Computed values

1. CaTaWC (P4/nmm, #129): r2SCAN meta-GGA volume 17.0 Å³/atom
2. Cu5Te2F (P321, #150): r2SCAN+rVV10 volume 18.0 Å³/atom
3. Ge3WN4 (Pmc2_1, #26): r2SCAN meta-GGA volume 12.7 Å³/atom
4. InZr3F13 (R-3m, #166): r2SCAN+rVV10 volume 16.2 Å³/atom
5. GaNbTe3 (Cmc2_1, #36): r2SCAN+rVV10 volume 28.2 Å³/atom
6. LiNbO3-type FeInO3 (R3c): r2SCAN+U volume 11.3 Å³/atom; vs experiment: FeInO3 (P63/mmc): volume 11.67 Å³/atom (296 K, diffraction)
7. NdRh2Ge2 (I4/mmm, #139): r2SCAN meta-GGA volume 18.1 Å³/atom; vs experiment: volume 17.87 Å³/atom (diffraction)
8. Y3Hf5Si5 (P4/mbm, #127): r2SCAN meta-GGA volume 20.5 Å³/atom
9. Cs2EuO2 (P-1, #2): r2SCAN meta-GGA volume 45.8 Å³/atom
10. Sr2B (I4/mmm): r2SCAN meta-GGA volume 38.9 Å³/atom
11. Na2Cd12S15 (P1, #1): r2SCAN+rVV10 volume 24.3 Å³/atom
12. Ba6Si (Pbcm, #57): r2SCAN meta-GGA volume 56.2 Å³/atom
13. Ba2Ge2Bi (Fmmm, #69): r2SCAN meta-GGA volume 35.9 Å³/atom
14. zinc tetraphosphide (P2_1/c, #14): LAK volume 19.2 Å³/atom
15. NiGa2ZrN4 (Cm, #8): r2SCAN meta-GGA volume 11.6 Å³/atom
16. NiCrVO5 (C2/c, #15): r2SCAN meta-GGA volume 11.6 Å³/atom
17. Ti2GeWN6 (Pc): r2SCAN meta-GGA volume 12.3 Å³/atom
18. NaHf2O3(BO3) (P2_1/c, #14): r2SCAN meta-GGA volume 11.2 Å³/atom
19. MnCo2As (I-4, #82): r2SCAN meta-GGA volume 12.8 Å³/atom
20. ZnTa2O5 (C2/c, #15): r2SCAN meta-GGA volume 11.6 Å³/atom
21. chalcopyrite zinc silicon arsenide: r2SCAN+rVV10 volume 21.2 Å³/atom
22. LaMoN3 (R3c, #161): r2SCAN meta-GGA volume 13.1 Å³/atom
23. Sc2Sn2O5 (R-3m): r2SCAN+rVV10 volume 13.5 Å³/atom
24. V2CrB6 (P6/mmm): r2SCAN meta-GGA volume 7.8 Å³/atom
25. magnesium sulfate (Cmcm, #63): r2SCAN+rVV10 volume 10.8 Å³/atom; vs experiment: volume 11.03 Å³/atom (300 K, diffraction)
26. Co5Cu3Be6 (P4/mmm): DFT (PBEsol) volume 9.1 Å³/atom
27. Sn2OS3 (P-3m1, #164): r2SCAN+rVV10 volume 20.1 Å³/atom
28. FeGeVO5 (C2/c): r2SCAN+U volume 11.9 Å³/atom
29. Zn3Ni2Al3S8 (P-4, #81): r2SCAN meta-GGA volume 18.4 Å³/atom
30. Ba5Ru2O9(O2) (C2/c): r2SCAN meta-GGA volume 15.5 Å³/atom
31. LuIrO4 (Pnnm, #58): HSE06 hybrid DFT volume 13.0 Å³/atom
32. ZnInHfN3 (R3m, #160): r2SCAN meta-GGA volume 13.2 Å³/atom